Computed values

At the r2SCAN level, WMnPd4 [P4/mmm] (remark: not the ground state) shows a DOS within ~0.2 eV of EF of 0.471 states/eV per atom, a spin polarisation near the Fermi level of 3.19 % and a max. atomic spin moment ms of 4.082 μB.
According to MACE-MPA-0 (machine-learned potential), Ag5 Ni4 [I4/mmm] has a mean atomic volume of 14.9 Å3/atom.
According to LDA, Co2VSi2 [I4/mmm] has an E_form of -0.42 eV per atom.
Experimentally, CeRu4Sb12 (Im-3) has a = 9.266 Å (X-ray diffraction). According to PBEsol, filled skutterudite CeRu4Sb12 has a volumetric mass density of 8.420 g/cm^3, a mean nearest-neighbour distance of 2.647 Å, a lattice constant a of 9.248 Å and an average Ce-site bond length (12 nearest neighbors) of 3.456 Å.
At the PBEsol level, La1 Ni1 Rh1 Sn2 [P4/nmm] (-4.5% equibiaxial strain in (001)) shows an E(ε) − E(0) of 40.11 meV per atom and a direction-averaged in-plane stress σip (positive for tension) of -6.690 GPa.
According to HSE06, Mo1 S3 [Pbcn] has a theoretical Eg of 1.64 eV.
According to PBEsol, Au3 Nb5 [P4/mmm] has a volumetric mass density of 12.79 g/cm^3, a mean nearest-neighbour distance of 2.789 Å, a lattice constant a of 2.789 Å, a cell length c of 17.61 Å and an average Nb-site bond length (12 nearest neighbors) of 2.909 Å.
At the r2SCAN level, Pb2Ti4O9F2 [C2/m] (+2% biaxial strain in the (010) plane) shows an electron band mass of 1.60 m0.
At the r2SCAN level, CdSb2 [P-3m1] shows a mean atomic volume of 28.2 Å3/atom.
According to r2SCAN, Fe3In4 [C2/m] (at 16 GPa) has a DOS within ~0.4 eV of EF of 0.558 states/eV per atom and a max. atomic spin moment ms of 2.310 μB.
At the PBEsol level, C1 Ge3 Si2 [P3m1] (-1.5% uniaxial strain parallel to [0001]) shows a mean atomic volume of 18.0 Å3/atom.
According to HSE06, Ca1 Pt2 Sn1 Zn1 [P4/nmm] has a lowest optical-branch frequency at the BZ center (negative for an imaginary mode) of 45.09 cm⁻¹.
At the SCAN+rVV10 level, Bi1 In1 S3 [R3m] shows an orientationally averaged effective hole mass (harmonic average) of 0.724 m0.
At the r2SCAN level, Ga2 Pu1 [P6/mmm] (+0.75% equibiaxial strain in (11-20)) shows a theoretical Eg of 0.00 eV.
At the r2SCAN level, Lu2ZnSi [P4/mmm] (remark: without LO-TO splitting) shows a highest Γ-point phonon frequency of 237 cm⁻¹.
Experiment gives AlSb (F-43m) an electron mass of 0.39 m_e (zincblende). According to r2SCAN, zinc-blende AlSb has an electron band mass of 0.31 m0.